First-principles data

formula  space group  theory  result  expt.
Hg<sub>2</sub>As<sub>2</sub>O<sub>3</sub>  I2<sub>1</sub>3  HSE06+D3  formation energy -0.7 eV per atom  -
cadmium hydroxide  P-3m1  HSE  calculated band gap 3.4 eV  Cd(OH)2 (P-3m1): band gap 4.45 eV (nanostructure, 40 nm, optical absorption)